Calculated properties

compound	space group	case	lab value	theory	volume per atom [Å³/atom]
Ge₂SnSiO₈	Immm, no. 71	(010) plane strained biaxially by -0.8%	-	DFT-PBEsol	9.6
TaAl	P4/mmm, no. 123	uniaxial strain ∥ [001]: +2%	-	revPBE	17.1
dipotassium tetrabromopalladate	I4/mmm, no. 139	-	K2PdBr4 (P4/mmm): volume 33.79 Å³/atom (diffraction)	DFT-PBE	33.2
potassium fluoride	Fm-3m, no. 225	uniaxial strain ∥ [111]: +1%	unstrained KF (Fm-3m): volume 19.11 Å³/atom (diffraction)	CHGNet 0.3.0 (machine-learned potential)	20.6
WGeSi	Cmcm, no. 63	uniaxial strain ∥ [100]: -1.6%	-	PET-OMAD-S (machine-learned potential)	14.0
ordered W₀.₂₅Mo₀.₇₅Te₂	Imm2, no. 44	pressurized to 1.5 GPa	-	optB88-vdW	26.2
CuPt-ordered InGaP2	R3m	-	-	optB86b-vdW	23.2
RuIr₂NbO₈	Cmm2, no. 35	(001) plane strained biaxially by +1%	-	SevenNet-l3i5 (machine-learned potential)	11.4
V2Al5	P4/mbm	+0.5% biaxial strain in the (001) plane	-	PET-MAD-S 1.6 (machine-learned potential)	15.5
La₄MnFeO₈	Cmmm, no. 65	-	-	PBE+U	14.5
CsLiSO	P3m1, no. 156	-	-	LAK	26.0
hafnium(IV) sulfide	Fd-3m, no. 227	(111) plane strained biaxially by -1%	-	PET-MAD-S 1.6+D3(BJ) (machine-learned potential)	22.3